First-principles data

According to r2SCAN+D4, Y3C (space group Immm) has a net moment of 0.00 μB/atom.
According to r²SCAN, kappa-Mo$_{4}$Zr$_{9}$B has a density of 7.30 g/cm³, an energy above competing phases of 35 meV/atom, a cohesive energy of 5.84 eV/atom and a states at Fermi level of 0.71 per eV per atom.
At the r2SCAN+rVV10 level, rhenium ditelluride (ReTe$_{2}$) (space group P$\bar{1}$) shows a bulk modulus of 44 GPa.
At the r²SCAN level, VCrCuS$_{4}$ (space group Imma) (remark: with most of the surface rearranged) shows an elongation of the equilibrium shape of 1.04, a flatness of the equilibrium shape of 1.111, a share of the equilibrium shape on its main form of face of 45 %, a mean surface energy of the equilibrium shape of 0.68 J/m² and a formation energy of a 5 nm particle of -0.853 eV per atom.
At the r2SCAN+rVV10 level, a neutral sulfur-site vacancy (V$_{\mathrm{S}}$) in GaCuGeS$_{4}$ (space group I$\bar{4}$) shows a change of the net moment by a vacancy of 0.00 μB.
At the GW (G0W0 from r2SCAN) level, CsTmSiS4 (space group P212121) (start: r²SCAN) (remark: 4f levels left out) shows a theoretical band gap of 4.87 eV.
According to r2SCAN+rVV10, Na3Fe5O9 (space group C2/c) has a volume of 12.3 Å³/atom. Measurements on it find a volume of 12.59 Å³/atom (diffraction).
According to HSE06, Ba2LuBiO6 (space group R-3) has a theoretical least direct gap of 3.52 eV and a theoretical band gap with spin-orbit coupling of 3.38 eV.